First-principles data

compound	space group	system	functional	remark	result	experimental value
gallium mononitride (GaN)	-	+1.2% uniaxial strain along [11-20]	PET-OMat-S (machine-learned potential)	-	volume 11.8 Å³/atom	unstrained GaN (P63mc): volume = 11.52 Å³/atom (diffraction)
rhombohedral Ba-Rh-Zn compound BaRhZn2	R3m	-	PET-MAD-S 1.6 (machine-learned potential)	without LO-TO splitting	top zone-centre optical mode 206 cm^-1	-
hexagonal HfTiCSb	P-6m2	on the lattice of HfZrCSb	r²SCAN+D3(BJ)-ATM+SOC	-	calculated Eg 0.00 eV	-
L10 TaIr	-	-	PET-OMAD-S (machine-learned potential)	-	incompressibility 279 GPa	-
rhombohedral Pt-Cu compound PtCu3	R-3m	on the lattice of PtNi3	PET-OMat-S (machine-learned potential)	without LO-TO splitting	top zone-centre optical mode 282 cm^-1	-
orthorhombic Ta-Ni-Pd compound Ta4NiPd5	Cmmm	-	GGA-PBEsol	-	calculated Eg 0.00 eV	-
zinc-blende ZnSe	F-43m	-1.5% uniaxial strain along [001]	DFT-LDA	-	ΔE vs. the undeformed cell 0.809 meV per atom; σ_uniaxial (tensile > 0) -0.770 GPa	-
tetragonal TiSi3C4	P-4m2	-	GGA-PBEsol	doubtful	average ε∞ 9.882; mean phonon thermal conductivity κph at a temperature of 300 K 115.1 W m-1 K-1; in-plane (⊥ c) lattice thermal conductivity at 300 K 145.4 W m-1 K-1; lattice thermal conductivity parallel to c (300 K) 54.39 W m-1 K-1; average lattice thermal conductivity of the isotopically pure crystal at 300 K 128.1 W m-1 K-1; static refractive index n(0) averaged over directions 3.144	-
trigonal La-In-Ga compound La3In2Ga	P-3m1	+0.75% uniaxial strain along [11-20]	HSE	-	volume 29.7 Å³/atom	-
Ta3NbRh4	I4/mmm	-	r²SCAN+rVV10	doubtful: it includes the strain energy of another functional's geometry	ΔEf -0.49 eV/atom	-
tetragonal Pr2Zr2O5S2	I4/mmm	-	GGA-PBEsol	-	softest optical mode frequency at q = 0 (negative if unstable) 52.65 cm^-1	-
SrMgZnGa2	I-4m2	-	r²SCAN	-	length of lattice vector a 4.399 Å; c lattice constant 11.31 Å; density ρ 4.804 g/cm3; mean distance to the closest neighbouring atom 2.765 Å; distance from strontium to the closest atom in its first coordination shell 3.359 Å; largest Sr–ligand distance in the first coordination shell 3.583 Å	-